DFT results

PBEsol run on WSiC2 (P3m1), neutral Si on the C site (next to 3 Si and 1 W), 32-atom supercell, elemental reference states finished: formation energy = 1.9 eV
PBE run on PtNiSi2 (Pmn21), (0 1 0) surface plane, 10.8-Å-thick slab finished: density of states N(E) averaged over approximately EF ± 0.2 eV = 0.337 states/eV per atom
PBEsol run on HfTiO4 (P21212), Nb substituting for Ti, 1 in 4 finished: total spin magnetic moment of the cell = 1 μ_B, maximum atom-resolved spin moment = 0.219 μ_B
PBE run on beta′-CuZn, (1 1 0) surface plane, 10.5-Å-thick slab finished: density of states N(E) averaged over approximately EF ± 0.2 eV = 0.363 states/eV per atom
PBEsol run on fcc Cu finished: V/N = 11 A^3/atom; vs experimental value: volume = 11.81 Å³/atom (diffraction)
PBEsol run on InGa4Al3Sb6As2 (Pm), neutral Sb monovacancy (site 4 of 6), 32 atoms/cell finished: mean outward NN displacement Δr around the defect = -0.273 Å, maximum host-atom displacement Δr_max = 0.632 Å
SevenNet-l3i5 (machine-learned potential) run on WMo2Ge4Si2 (C2/m) finished: isotropic shear modulus μ (Hill approximation) = 79.72 GPa, isotropic Young's modulus in the Voigt–Reuss–Hill (VRH) scheme = 209.6 GPa
PET-OMat-S (machine-learned potential) run on Si6CGe5 (Pmm2), B on the Si site (site 2 of 4), 1-in-12 replacement finished: substitution energy E_sub = 1.5 eV
LDA run on SiC (P-6m2) (remark: doubtful: it includes the strain energy of another functional's geometry) finished: ΔEf = 0.3 eV atom⁻¹; vs experimental value: SiC (cubic, beta, F-43m): formation enthalpy = -65.3 kJ/mol, or -0.338 eV/atom (298.15 K)
LDA run on zinc-blende ZnSe (F-43m), (110) surface, 10.0 Å film finished: electron affinity = 4.2 eV; vs experimental value: electron affinity = 4.12 eV ((110) face, photoemission ionisation energy minus band gap)
SevenNet-0 (machine-learned potential) run on Mg2SnO4 (Pbam), (1 0 0) surface plane, 10.4-Å-thick slab finished: surface energy = 1.4 J m⁻²
rSCAN run on Sn3GeS5Se3, sheet (remark: doubtful) finished: E_vac − E_VBM = 6.3 eV
rSCAN run on Sb2SeTe2 (Pm), (0 1 0) surface plane, 6.3-Å-thick slab finished: work function Φ = 4.5 eV
r2SCAN run on MgHgZn3S5 (Cm), neutral Mg-on-Zn antisite (site 2 of 3), 30-atom cell, from the pure elements (remark: doubtful: it includes the strain energy of another functional's geometry) finished: formation energy = -1.3 eV
PBEsol run on Al2AsSb (R3m), (11-20) surface, 6.3 Å film finished: E_vac − E_VBM = 5.0 eV
LDA run on bridgmanite (MgSiO3) (Pnma), (0 0 1) surface plane, 4.8-Å-thick slab finished: mean NN distance = 1.764 Å, separation of the film's two opposite outermost atomic planes = 4.037 Å, minimum interatomic distance = 1.648 Å